InBN2 in P-4m2; DFT-LDA; bulk modulus: 233 GPa
cubic ordered Mg0.75Zn0.25O in No. 221, -1% isotropic strain within the (001) plane; r²SCAN (remark: doubtful); directionally averaged hole effective mass (harmonic mean): 0.905 m₀
tetragonal TlScSe2 in No. 140; vdW-DF2; directionally averaged hole effective mass (harmonic mean): 1.010 m₀
monoclinic B4PN3 in No. 8; GFN1-xTB (tight binding); directionally averaged hole effective mass (harmonic mean): 0.545 m₀; Voigt–Reuss–Hill shear modulus: 234.1 GPa; aggregate Young's modulus Y (VRH): 552.4 GPa; highest Γ-point phonon frequency of the simulation cell: 1052 cm^-1; energy of mixing ΔE_mix (reference states: BN and BP, both in space group P63mc): 444.6 meV per atom; ν_VRH: 0.180
vacancy-ordered double perovskite Rb2SnBr6 in Fm-3m; r²SCAN+rVV10; calculated bandgap energy: 1.54 eV
white tin (Sn), (001) biaxial strain, ε∥ = +4.5%, ε⊥ = 0; GGA-PBEsol (remark: without LO-TO splitting); ω_max(Γ): 97 cm^-1; vs experiment: Sn (β-Sn, I41/amd): highest zone-centre phonon = 126.6 cm⁻¹ (Γ5 mode, zero-pressure value of fit to pressure data, Raman spectroscopy)
B19 TiPt; GGA-PBEsol; formation enthalpy: -0.95 eV per atom
L12 MgAg3 in No. 221, -2.4% isotropic strain within the (001) plane; GGA-PBEsol (remark: doubtful: the k-mesh, or the interpolation on it, may be too coarse); density ρ: 8.620 g/cm³; longest center-to-vertex distance in the Ag coordination polyhedron: 2.904 Å; (001) out-of-plane strain: 3.706 %
rhombohedral CdGeN2 in No. 166; PET-OMAD-S (machine-learned potential); formation enthalpy: 0.22 eV per atom
rhombohedral ordered ZnS0.5Te0.5 in No. 160, under uniaxial strain of -1% in the [0001] direction; HSE06@PBE; calculated minimum vertical band gap: 1.160 eV
defect chalcopyrite HgGa2S4; BLYP+D3(BJ); directionally averaged hole effective mass (harmonic mean): 0.418 m₀
cubic VCr in No. 221; AM05 (remark: doubtful); alloy formation energy referenced to the Im-3m phases of vanadium and chromium: -77.53 meV per atom
rock-salt NbC in No. 225; r²SCAN; average volume per atom: 11.3 Å^3/atom; vs experiment: volume = 11.16 Å³/atom (diffraction)
cubic diamond (C), -1.6% isotropic strain within the (001) plane; PBE0@PBE; calculated bandgap energy: 5.72 eV; vs experiment: unstrained C (diamond, Fd-3m): band gap = 5.47 eV
LaAuGe in P63mc, -0.75% biaxial strain in the (0001) plane; GGA-PBEsol (remark: doubtful); electronic DOS in a window of about ±0.2 eV centered on the Fermi energy: 0.222 states/eV per atom
ferroselite (FeSe2), +2.4% isotropic strain within the (100) plane; PET-MAD-S 1.6 (machine-learned potential); lattice thermal conductivity (κxx + κyy + κzz)/3 at 300 K: 22.09 W/mK; Tr(κL)/3 at 300 K with zero isotopic mass variance: 25.98 W/mK; vs experiment: unstrained FeSe2 (Pnnm): thermal conductivity = 7.96 W/(m K) (polycrystal, 99.7% dense, 300 K, less the electrons' part, laser flash)
rock-salt ScP in No. 225; r²SCAN; bulk modulus: 102 GPa
SrSe in Fm-3m, on the lattice of BaSe; GGA-PBEsol; electron effective mass m*: 0.20 m₀
BaAuAs in P63/mmc; GGA-PBEsol; bulk modulus: 60 GPa
body-centered cubic K, under uniaxial strain of -2% in the [110] direction; GGA-PBE; electronic DOS in a window of about ±0.2 eV centered on the Fermi energy: 0.740 states/eV per atom; mean magnitude of the group velocity on the Fermi surface: 8.325 10⁵ m/s
K3BrO in Pm-3m, on the lattice of K3AuO; GLLB-SC; calculated minimum vertical band gap: 4.373 eV
AuCuIn2 in P-3m1; GGA-PBEsol; density ρ: 10.16 g/cm³; avg. NN distance rNN: 2.656 Å; unit-cell edge length a: 4.211 Å; unit-cell edge length c: 5.216 Å; average distance from the In site to its 6 nearest neighbors: 2.761 Å
tetragonal CdZn2Se3 in No. 119; DFT-LDA; average volume per atom: 23.2 Å^3/atom
trigonal CaGaSiH in No. 156; PET-OMAD-S (machine-learned potential); single-crystal elastic constant C44: 38.20 GPa; ν_VRH: 0.218; longitudinal wave speed cL in a polycrystal: 5.537 km s⁻¹; polycrystalline transverse sound velocity: 3.323 km s⁻¹; ΘD (elastic): 430.3 K